In$_{3}$AlAs$_{2}$Sb$_{2}$ (R3m), magnesium substitutional on indium (Mg$_{In}$) (next to 4 Sb), Mg doping level: 8.33%
functional: DFT-r2SCAN
unit-cell edge length a: 4.369 angstrom
lattice parameter c: 43.68 angstrom
average distance from the impurity site to the 4 nearest atoms: 2.729 angstrom
relative change in volume per atom: -0.780 %

SrMg$_{4}$ (I4/m), (001) slab, thickness t = 10.6 Å
functional: DFT-HSE06
electron work function: 3.3 eV

Co$_{3}$NiCu$_{4}$ (P3m1)
functional: DFT-PBEsol
heat of formation: 0.1 eV/atom

BaSO4 (Pnma), (100) surface, 8.8 Å film
functional: DFT (LDA)
ionization potential: 6.2 eV

MgRu$_{2}$Sn$_{2}$ (P4/mbm), (100) slab, thickness t = 11.2 Å
functional: r2SCAN+SOC
theoretical VBM–CBM gap: 0.0 eV

BaLa$_{2}$Se$_{3}$ (P-3m1), (10-10) slab, thickness t = 7.5 Å
functional: r2SCAN+rVV10
surface energy per unit area: 1.3 J m⁻²

LaO$_{2}$ (Immm), gadolinium substitutional on lanthanum (Gd$_{La}$), 1 out of 10
functional: PBEsol+SOC
net μ$_{spin}$ per cell: 6.954 μB
maximum local spin moment: 6.731 μB
max. abs. orbital moment on a single atom: 0.020 μB

CoIrGe$_{2}$ (P2$_{1}$)
functional: DFT-r2SCAN
atomic volume: 14 Å³ per atom

B$_{5}$N$_{2}$P$_{2}$As (I-4m2), silicon substitutional on boron (Si$_{B}$) (next to 2 N), 1 out of 25
functional: PET-OMat-S (machine-learned potential)
ΔE$_{sub}$: 1.0 eV

MgCoF$_{5}$ (C2/c), neutral cobalt-site vacancy (V$_{Co}$), supercell of 28 atoms
functional: MS0
remark: not the ground state
net μ$_{spin}$ per cell: 15 μB
maximum local spin moment: 3.367 μB

Ti$_{9}$GeTe$_{17}$ (R3m)
functional: r2SCAN+rVV10
unit-cell edge length a: 11.33 angstrom
lattice parameter c: 19.56 angstrom

SbTeSe (C2/m), carbon substitutional on antimony (C$_{Sb}$), 1 out of 12
functional: DFT-PBEsol
ΔE$_{sub}$: 3.6 eV

TiNbCN (I41md)
functional: r2SCAN+SOC
theoretical VBM–CBM gap: 0.0 eV

TiNbMo$_{5}$ (Fmm2)
functional: HISS
electronic DOS in a window of about ±0.2 eV centered on the Fermi energy: 0.598 states/eV per atom

Zr$_{2}$TaNbNi$_{4}$Ge$_{8}$ (I4mm)
functional: DFT-r2SCAN
remark: doubtful: a missing or small moment may come from starting with too little spin, or none
electronic DOS in a window of about ±0.4 eV centered on the Fermi energy: 0.606 states/eV per atom

cubic Ba₂ScRuO₆ (Fm-3m)
functional: DFT-PBEsol
remark: not the ground state
unit-cell edge length a: 8.081 angstrom
experimental value: a = 8.121 Å (powder, combined neutron and synchrotron X-ray Rietveld refinement)

TiAl (I41/amd)
functional: DFT-PBEsol
atomic volume: 16 Å³ per atom

HfZr2S3Se3 (R3)
functional: OFR2
hole effective mass (harmonic mean over directions): 0.323 m_e

MgCdZn4O6 (Pm), Li substituting for Mg, 1 in 4
functional: DFT-PBEsol
ΔE$_{sub}$: 2.9 eV

Fe$_{6}$PdNi$_{5}$ (Cmmm), neutral iron-site vacancy (V$_{Fe}$) (next to 4 Fe, 6 Ni and 2 Pd), relative to the pure elements, supercell of 36 atoms
functional: DFT-HSE06
remark: doubtful: it includes the strain energy of another functional's geometry
defect formation energy: 1.2 eV

PtAg$_{2}$Cu$_{3}$ (Pmmm), lithium substitutional on silver (Li$_{Ag}$), 1 out of 12
functional: WC
remark: doubtful: it includes the strain energy of another functional's geometry
ΔE$_{sub}$: -0.9 eV

barium titanate (C222$_{1}$), scandium substitutional on titanium (Sc$_{Ti}$) (site 2 of 2), 1 out of 6
functional: vdW-DF-C09
remark: doubtful
net μ$_{spin}$ per cell: 0.000 μB
maximum local spin moment: 0.000 μB

Cd$_{4}$Zn$_{2}$Se$_{5}$Te (P3m1), neutral cadmium on the zinc site (Cd$_{Zn}$) (next to 4 Se), relative to the pure elements, supercell of 36 atoms
functional: mBEEF
remark: doubtful: it includes the strain energy of another functional's geometry
defect formation energy: -0.1 eV

Hf2Ta3Si4 (P21/c), (100) surface, 12.8 Å film
functional: r2SCAN+SOC
electron work function: 4.7 eV

InSn$_{2}$Se$_{4}$ (I-42d), neutral tin on the indium site (Sn$_{In}$), relative to the pure elements, supercell of 28 atoms
functional: vdW-DF2
remark: doubtful: it includes the strain energy of another functional's geometry
defect formation energy: 0.2 eV

MnCo$_{4}$ (I4/m), (101) slab, thickness t = 8.7 Å
functional: HISS
remark: doubtful: it includes the strain energy of another functional's geometry
surface energy per unit area: 2.0 J m⁻²

ScInS$_{2}$ (R-3m), (11-20) slab, thickness t = 7.4 Å
functional: DFT-r2SCAN
surface energy per unit area: 0.6 J m⁻²

BaMg$_{3}$Ga$_{2}$ (P-1), neutral barium-site vacancy (V$_{Ba}$), relative to the pure elements, supercell of 36 atoms
functional: r2SCAN+D3(BJ)-ATM
defect formation energy: 3.5 eV

HfNb$_{2}$WC$_{3}$ (R3m), molybdenum substitutional on niobium (Mo$_{Nb}$) (3-fold site), 1 out of 14
functional: DFT-PBEsol
electronic DOS in a window of about ±0.4 eV centered on the Fermi energy: 0.345 states/eV per atom

Cu$_{5}$In (P-62m)
functional: HISS
electronic DOS in a window of about ±0.2 eV centered on the Fermi energy: 0.211 states/eV per atom

Fe$_{3}$PtN (R-3m), oxygen substitutional on nitrogen (O$_{N}$), 1 out of 7
functional: DFT-PBEsol
ΔE$_{sub}$: -0.9 eV

Nb$_{6}$C$_{5}$N (P-31m), (10-10) slab, thickness t = 13.8 Å
functional: DFT-r2SCAN
electronic DOS in a window of about ±0.2 eV centered on the Fermi energy: 0.486 states/eV per atom